First-principles data

PET-OMAD-S (machine-learned potential) gives bismuth oxyselenide [No. 139] (at 5 GPa) a lattice thermal conductivity at 300 K, averaged over x, y and z of 4.738 W/m-K, a lattice contribution to the thermal conductivity normal to the c axis at 300 K of 5.724 W/m-K, a c-axis phonon thermal conductivity κ$_{ph}$ at T = 300 K of 2.765 W/m-K and a direction-averaged lattice contribution to the thermal conductivity at 300 K with every element isotopically pure of 4.809 W/m-K. Experiment gives Bi2O2Se (I4/mmm) at ambient pressure a thermal conductivity of 1 W/(m K) (polycrystal, 295 K, measured total). Experiment gives Bi2O2Se (I4/mmm) at ambient pressure a thermal conductivity of 1.74 W/(m K) (single crystal, in the basal plane, 300 K, frequency-domain thermoreflectance) and a thermal conductivity of 0.92 W/(m K) (single crystal, along c, 300 K, frequency-domain thermoreflectance).
r2SCAN meta-GGA gives fluorite calcium difluoride (+2.25% shear strain between [110] and [001]) (remark: without LO-TO splitting) a highest-frequency Γ mode without LO–TO splitting of 330 cm^-1. Experiment gives unstrained CaF2 (fluorite, Fm-3m) a highest zone-centre phonon of 323 cm⁻¹ (single crystal, 300 K, Raman spectroscopy).